First-principles data

Experimentally, CdTe (phase not stated) has an ionisation energy of 5.78 eV (p-type, quoted as hole affinity). DFT-PBEsol gives the (11-20) surface of wurtzite CdTe in P63mc (9.2 Å film) an ionization potential (IP) of 5.4 eV.
When bulk SrSi2 (P4332) is measured, the band gap is 0.04 eV (polycrystal, electrical transport). r²SCAN+D4 predicts that strontium disilicide(001) surface in No. 212 (6.5 Å thick film) has a computed energy gap of 0.0 eV.
revPBE+D3(BJ) gives the indium gallium aluminum arsenide InGa2Al2As5 in No. 119 a computed E_g^dir of 0.727 eV.
DFT-PBEsol predicts that the magnesium cadmium zinc oxide MgCdZnO3 in No. 8 has a conduction-band effective mass of 0.19 m0.
WC gives 1T-tantalum(IV) selenide (biaxially strained by -2.25% in the (0001) plane) a near-Fermi-level density of states (DOS, window half-width ≈ 0.4 eV) of 0.444 states/eV per atom.
PET-OMat-S (machine-learned potential) predicts that Zn4Hg5S3Te6 in No. 1 has an E_f of -0.3 eV/atom.
DFT-PBEsol predicts that a two-dimensional structure of Hf2ZrMoSe4Te4 (remark: doubtful) has a net magnetization of 0.1 μB per atom.
DFT-PBE predicts that GaAlPSb in No. 160 (remark: doubtful: it includes the strain energy of another functional's geometry) has an E_f of -0.1 eV/atom.
SevenNet-0 (machine-learned potential) predicts that neutral Hf on the Zr site in ordered Hf0.5Zr0.5O2 in No. 59 (pure-element reservoirs, 48-atom supercell) has a formation energy E_f of -0.6 eV.
DFT-PBE gives tantalum heminitride(10-10) surface in No. 164 (10.8 Å thick film) a near-Fermi-level density of states (DOS, window half-width ≈ 0.2 eV) of 0.608 states/eV per atom.
DFT-PBE gives a Ga atom occupying a Pt lattice site (site 2 of 3) in W-Mo-Pt-Al compound WMoPt3Al7 in No. 149 (11.1% Ga doping) a near-Fermi-level density of states (DOS, window half-width ≈ 0.4 eV) of 0.492 states/eV per atom.
DFT-PBEsol predicts that an Ag atom occupying a Ti lattice site (site 2 of 2) in tungsten titanium carbide WTi4C5 in No. 166 (8.33% Ag doping) has a unit cell dimension a of 3.055 angstrom, a lattice constant c of 37.45 angstrom, a mean distance between the dopant and its 6 nearest neighbours of 2.266 angstrom and a ΔV_atom/V_atom of 1.270 %.
DFT-PBE predicts that a (100)-oriented surface of indium gallium arsenide InGa2As3 in No. 119 (8.3 Å thick film) has a mean NN distance of 2.517 angstrom, a film thickness measured between the outermost atomic centers of 6.888 angstrom and a smallest interatomic separation of 2.466 angstrom.
DFT-PBEsol predicts that ordered MoAs0.5P0.5 in No. 31 has a near-Fermi-level density of states (DOS, window half-width ≈ 0.2 eV) of 0.535 states/eV per atom.
Experiment gives PbF2 (Fm-3m) a band gap of 5.0 eV (CaF2 type, approximate). DFT-PBE predicts that fluorite-type plumbous fluoride has a computed largest E_g near the Fermi energy of 4.326 eV and a computed energy gap between occupied and unoccupied states of 4.326 eV.
PET-OMat-S (machine-learned potential) gives ordered Mo0.5W0.5Si2 in No. 65 an E_f of -0.4 eV/atom.
DFT-PBE gives a two-dimensional structure of SnGe2Sb6Se6Te6 (remark: doubtful) an ionization potential (IP) of 5.1 eV.
PET-OMat-S (machine-learned potential) gives Mn2IrGe in F-43m an E_f of -0.2 eV/atom.
DFT (LDA) gives a neutral vacant Pt site in Sr-Pt compound SrPt2 in No. 227 (periodic cell with 24 atoms) a near-Fermi-level density of states (DOS, window half-width ≈ 0.4 eV) of 0.541 states/eV per atom.
MACE-MPA-0 (machine-learned potential) gives NaKCl2 in P4/mmm a C44 of 7.51 GPa, a ν (Hill average) of 0.264, a longitudinal sound velocity v_l (polycrystalline) of 3.948 km/s, an isotropic aggregate V_S of 2.234 km/s and an elastic-constant Debye temperature T_D of 242.0 K.
PBE+D3(BJ) predicts that a two-dimensional structure of MoSTe in No. 8 (2 monolayers) has an electron affinity of 4.0 eV.
DFT-PBEsol predicts that a neutral Sb interstitial in Ga2AlBSb4 in No. 160 (pure-element reservoirs, 32-atom supercell) has a formation energy E_f of 2.5 eV.
PBE+D3(BJ) gives a two-dimensional structure of Bi3SbTe6 in No. 8 (2 monolayers) (remark: doubtful) an ionization potential (IP) of 4.9 eV.
rev-vdW-DF2 gives GeSb2Se4 in No. 160 a computed energy gap of 0.3 eV.
DFT-PBEsol predicts that neutral Ge on the Si site in Si4Ge3C in No. 111 (-3% biaxial strain in the (001) plane, 32-atom supercell) has a near-Fermi-level density of states (DOS, window half-width ≈ 0.4 eV) of 0.133 states/eV per atom.
DFT-PBE predicts that the (010) surface of TiIrSi2 in Pmc21 (9.3 Å film) has a work function Φ of 4.7 eV.
In experiments on Cs4Au7Sn2 (R-3m), the volume is 30.41 Å³/atom (diffraction). PET-OMat-S (machine-learned potential) gives the Cs-Au-Sn compound Cs4Au7Sn2 in No. 166 a volume per atom of 33 A^3/atom.
PBE+D2 predicts that a two-dimensional structure of titanium molybdenum selenide TiMoSe4 in No. 51 (4 monolayers) has a work function Φ of 5.5 eV.
PBE+D3(BJ) gives BiSbSe2Te in No. 160 an orientationally averaged effective hole mass (harmonic average) of 0.125 m0.
DFT-PBE gives the yttrium thallium germanide YTlGe in No. 63 a near-Fermi-level density of states (DOS, window half-width ≈ 0.2 eV) of 0.502 states/eV per atom.
Measurements on undoped Se0.5Te0.5 (alloy, P3121) find an optical gap of 0.75 eV (approximate, nominal composition, optical absorption). PBE+D3 gives a neutral vacant Te site (site 2 of 2) in TeSe in No. 5 (periodic cell with 36 atoms) a computed largest E_g near the Fermi energy of 0.466 eV and a computed energy gap between occupied and unoccupied states of 0.466 eV.
PET-OMat-S (machine-learned potential) predicts that the hafnium zirconium titanium nitride Hf2ZrTi4N7 in No. 107 has a C44 of 111.4 GPa.